First-principles data

Within r²SCAN, Sr2Mn6O13 in C2/m is found to have a net magnetization of 0.95 μ_B/atom. HgSO4 in F-43m was studied in r²SCAN, where its calculated bandgap equals 2.29 eV. Experiment gives HgSO4 (Pmn21) a band gap of 4.13 eV (298 K, UV-Vis-NIR transmittance). A two-dimensional (2D) nanosheet of Br2 Hg1 was studied in GGA-PBEsol, where its conduction band minimum below the vacuum level equals 4.77 eV. NaSnNbBiO6 in F-43m was studied in r²SCAN, where its formation energy equals -1.74 eV per atom. Within PET-MAD-S 1.6 (machine-learned potential), Hf2SnGeO8 in Cmmm (-0.75% biaxial strain in the (010) plane) is found to have a V/N of 11.4 Å³/atom. Within GGA-PBEsol, Cu1 Ni1 in Cmmm, #65 is found to have a V/N of 10.9 Å³/atom. Within HSE, As1 Ga4 N2 P1 in I-42m, #121 is found to have a calculated bandgap of 0.00 eV. Within revTPSS, Ge1 Ti1 in F-43m, #216 is found to have a V/N of 24.2 Å³/atom. FeO in Fm-3m was studied in GGA-PBE, where its calculated bandgap equals 0.00 eV. Within GGA-PBE, D022 VAl₃ is found to have an average v_F of 2.134 10⁵ m/s. Within PBE+D3(BJ), Cd4 S3 Se1 in Cm, #8 (at 2 GPa) is found to have a V/N of 24.9 Å³/atom. Ga1 In1 N2 in Cm, #8 (+1.5% uniaxial strain along [100]) was studied in PET-OMat-S (machine-learned potential), where its V/N equals 13.9 Å³/atom. Within HSE06@PBE, Ga1 In1 S1 Se1 in R3m, #160 (+1.6% biaxial strain in the (0001) plane) is found to have a calculated bandgap of 0.90 eV. Within rev-vdW-DF2, Nb1 Si6 V1 W1 in P2, #3 is found to have a V/N of 13.8 Å³/atom. Co1 O6 Pr2 Ti1 in Fm-3m, #225 was studied in SevenNet-l3i5 (machine-learned potential), where its longitudinal sound speed in the polycrystalline material equals 5.330 km/s, its v_t (polycrystal) equals 2.406 km/s and its Debye temperature Θ_D from the average sound velocity equals 351.7 K. rock-salt CaS in Fm-3m, #225 (+1% uniaxial strain along [001]) was studied in GGA-PBE, where its lowest Γ-point phonon frequency excluding acoustic modes (imaginary reported as negative) equals 198.6 cm-1, its average high-frequency dielectric constant equals 4.977, its direction-averaged n(0) equals 2.231 and its double refraction (n_e − n_o) equals -0.007. Within GGA-PBE, arsenopyrite FeAsS is found to have a calculated smallest valence-to-conduction band gap at the same k-point of 0.946 eV. When FeAsS (P21/c) is measured, the band gap is 0.78 eV. Al2 Rh1 Ti1 in I4/mmm, #139 was studied in LDA (remark: doubtful: it includes the strain energy of another functional's geometry), where its formation energy equals -0.59 eV per atom. Within LDA, NbPBr in P-6m2 (+1.5% biaxial strain in the (0001) plane) is found to have a calculated bandgap of 0.00 eV. Within GGA-PBEsol, Ge2 Pd1 Sr1 Zn1 in I-4m2, #119 (-1.5% uniaxial strain along [100]) is found to have a V/N of 19.3 Å³/atom. Al3 Ga1 N4 in P-4m2, #115 (-1.2% biaxial strain in the (110) plane) was studied in HSE06@PBE, where its calculated bandgap equals 4.46 eV. In the lab, Al0.75Ga0.25N (alloy, wurtzite, P63mc) shows a band gap of 5.25 eV (film, 300 K, deep-UV photoluminescence). Mo1 N2 Zr1 in P-3m1, #164 was studied in rev-vdW-DF2, where its formation energy equals -1.03 eV per atom. Hg1 Se1 Te1 Zn1 in Pmm2, #25 (+1% biaxial strain in the (100) plane) was studied in GGA-PBE, where its V/N equals 30.3 Å³/atom. C4 Ge1 Si3 in R3m, #160 (at 20 GPa) was studied in GGA-PBEsol (remark: doubtful: the k-mesh, or the interpolation on it, may be too coarse), where its electronic density of states near the Fermi level (within about 0.2 eV) equals 0.109 states/eV per atom. Within MACE-MPA-0+D3(BJ) (machine-learned potential), K2LaYTe4 in C2/m is found to have a formation energy of -1.45 eV per atom. zinc-blende GeC (+2% biaxial strain in the (001) plane) was studied in r²SCAN, where its strain energy per atom equals 10.27 meV/atom and its average in-plane stress (tensile positive) equals 7.151 GPa. Cr5 Mn5 Ni2 O16 in Cm, #8 was studied in r²SCAN, where its net magnetization equals 1.47 μ_B/atom. Within LDA, GeBiSbS4 in R3m is found to have a formation energy of -0.31 eV per atom. Cd1 Hg1 S1 Te1 in Pmm2, #25 (+2% biaxial strain in the (001) plane) was studied in PBE0, where its calculated bandgap equals 1.27 eV. Within GGA-PBEsol, Ba3 O9 Ti2 Zr1 in P4mm, #99 (at 5 GPa) is found to have a relative change in volume ΔV/V_0 of -2.843 %. tetragonal BaTiO₃ in P4mm, #99 (+0.5% uniaxial strain along [001]) was studied in vdW-DF-cx, where its strain energy per atom equals 0.115 meV/atom and its σ (uniaxial, tension positive) equals 0.547 GPa. O8 Si3 Sn1 in C2, #5 (+1% uniaxial strain along [001]) was studied in LDA, where its directionally averaged hole effective mass (harmonic mean) equals 3.362 mₑ, its strain energy per atom equals -0.032 meV/atom and its σ (uniaxial, tension positive) equals 0.352 GPa.